We ran HSE on BaSrI4 (P2/m) and found that its calculated VBM–CBM gap is 4.41 eV.

When CsBaBr3 (Cmcm) (start: r²SCAN) is calculated with GW (G0W0@r2SCAN), the calculated VBM–CBM gap is 7.27 eV.

When orthorhombic NiGe (Pnma, no. 62) is calculated with GGA-PBE, the calculated VBM–CBM gap is 0.00 eV.

We ran r2SCAN+rVV10 on KH4F5 (C2/m, no. 12) and found that its calculated VBM–CBM gap is 7.84 eV.

We ran r2SCAN+rVV10 on MgGa2Se4 (I-4, no. 82) and found that its calculated VBM–CBM gap is 2.50 eV. When it is measured, the band gap is 2.96 eV (defect chalcopyrite-like, tetragonal, powder, 300 K, UV-Vis-NIR diffuse reflectance).

We ran HSE on Cs2ZrBiAs (C2/m, no. 12) and found that its calculated VBM–CBM gap is 0.92 eV.

We ran HSE on Sr3TeS2 (P-3m1, no. 164) and found that its calculated VBM–CBM gap is 2.38 eV.

We ran r2SCAN+U on NaMn(CO3)2 (P-1) and found that its calculated VBM–CBM gap is 1.53 eV.

When K3UO2F5 (I41/a, no. 88) is calculated with r²SCAN, the calculated VBM–CBM gap is 3.10 eV.

We ran r2SCAN+D4 on IrW2Te4I3 (P312, no. 149) and found that its calculated VBM–CBM gap is 0.90 eV.

We ran r²SCAN on Ta3O7F (Cmmm, no. 65) and found that its calculated VBM–CBM gap is 1.94 eV.

We ran HSE on LiBa4B3N6 (R3m, no. 160) and found that its calculated VBM–CBM gap is 3.23 eV.

When KCaP (F-43m) is calculated with HSE, the calculated VBM–CBM gap is 2.29 eV.

We ran r²SCAN on SrCa2Cl6 (C2/c, no. 15) and found that its calculated VBM–CBM gap is 5.54 eV.

We ran HSE on Cs2NaVO4 (P21/m, no. 11) and found that its calculated VBM–CBM gap is 5.58 eV.

When Rb2SrWO5 (Cmcm, no. 63) is calculated with r²SCAN, the calculated VBM–CBM gap is 3.50 eV.

We ran r²SCAN on Mn3FeO7(OH) (Cm, no. 8) and found that its calculated VBM–CBM gap is 0.28 eV.

We ran r²SCAN on Na2NbO2 (P63/mmc, no. 194) and found that its calculated VBM–CBM gap is 0.00 eV.

We ran HSE on alpha-PbO (P4/nmm) and found that its calculated VBM–CBM gap is 1.89 eV. In the lab, PbO (P4/nmm) shows a band gap of 1.96 eV (α, direct).

We ran HSE on Cs4Sn3I12 (R-3m, no. 166) and found that its calculated VBM–CBM gap is 0.00 eV.

When SbF3 (C2/m, no. 12) is calculated with r2SCAN+rVV10, the calculated VBM–CBM gap is 2.28 eV. When SbF3 (Ama2) is measured, the optical gap is 4.3 eV (UV-vis-NIR absorption edge).

When Cs2Se (Cmce) is calculated with HSE, the calculated VBM–CBM gap is 1.88 eV.

We ran r2SCANh on AuAlO2 (R-3m, no. 166) and found that its calculated VBM–CBM gap is 1.68 eV.

We ran GGA-PBE on LaBr2 (P63/mmc, no. 194) and found that its calculated VBM–CBM gap is 0.61 eV.